| Compound | Symmetry | Case | Theory | Remark | Formation energy [eV per atom] | lab value |
|---|---|---|---|---|---|---|
| Li2PbIn | Fm-3m | - | PBE | - | -0.3 | - |
| PbSnSTe | P4/mmm | - | r²SCAN | - | -0.4 | - |
| FeB-type titanium monosilicide | Pnma | - | LAK | doubtful: it includes the strain energy of another functional's geometry | -0.7 | formation enthalpy -145 kJ/mol (direct reaction calorimetry) |
| PdAu$_{2}$In$_{3}$ | Cmmm | - | PET-OMAD-S (machine-learned potential) | doubtful: it relaxed to a cell whose proportions differ from the given one's by over 8% | -0.2 | - |
| NbRuCoAg | Pmmm | - | rev-vdW-DF2 | doubtful: it includes the strain energy of another functional's geometry | 0.1 | - |
| SrAuMnAs2 | I-4m2 | - | LAK | doubtful: it includes the strain energy of another functional's geometry | -0.6 | - |
| K$_{3}$As$_{5}$O$_{9}$ | P31m | - | LDA | doubtful: it includes the strain energy of another functional's geometry | -1.5 | - |
| TiTaNi$_{4}$ | F-43m | - | rSCAN | doubtful: it includes the strain energy of another functional's geometry | -0.3 | - |
| Cd$_{5}$ZnSSe$_{5}$ | Pm | - | SevenNet-l3i5 (machine-learned potential) | - | -0.6 | - |
| CoPtPdRu | Pmmm | - | PBEsol | doubtful: it includes the strain energy of another functional's geometry | 0.2 | - |
| TaNb$_{2}$CN$_{2}$ | P3m1 | - | r2SCAN+rVV10 | doubtful: it includes the strain energy of another functional's geometry | -1.1 | - |
| cubic tungsten trioxide | - | - | RPBE | doubtful: it includes the strain energy of another functional's geometry | -2.0 | formation enthalpy -843 kJ/mol, or -2.18 eV/atom (ReO3 type) |
| PbSi$_{6}$C$_{7}$ | R3m | - | MACE-MPA-0 (machine-learned potential) | - | 0.1 | - |
| NbTi3O8 | P63mc | - | revPBE | - | -2.8 | - |
| cesium strontium iodide | Pm-3m | - | SevenNet-0+D3(BJ) (machine-learned potential) | - | -1.9 | - |
| ordered Ga$_{0.5}$Al$_{0.5}$N | P3m1 | P3m1 atomic arrangement with 33% mixed pairs | PW91 | doubtful: it includes the strain energy of another functional's geometry | -1.0 | - |
| MoCo$_{2}$ | Fd-3m | - | r²SCAN | doubtful: it includes the strain energy of another functional's geometry | 0.1 | - |
| SnReS$_{2}$Se$_{2}$ | P2/m | - | PBEsol | doubtful: it includes the strain energy of another functional's geometry | -0.3 | - |
| Br2CaCsI | P4/mmm, #123 | - | PET-OMAD-S (machine-learned potential) | - | -2.0 | - |
| Rb$_{2}$PbSnIBr$_{5}$ | Pmmm | - | revPBE+D3(BJ) | - | -1.4 | - |
| HfMoTiO$_{6}$ | Imm2 | - | PBE | - | -2.6 | - |
| TiNb$_{2}$V$_{3}$Co$_{6}$ | P6$_{3}$mc | - | PBE | - | -0.1 | - |
| WPBr | P-6m2 | - | PBE+D3(BJ) | - | 0.1 | - |
| Ba$_{2}$FeVO$_{6}$ | Pmm2 | - | LDA | doubtful: it includes the strain energy of another functional's geometry | -2.9 | - |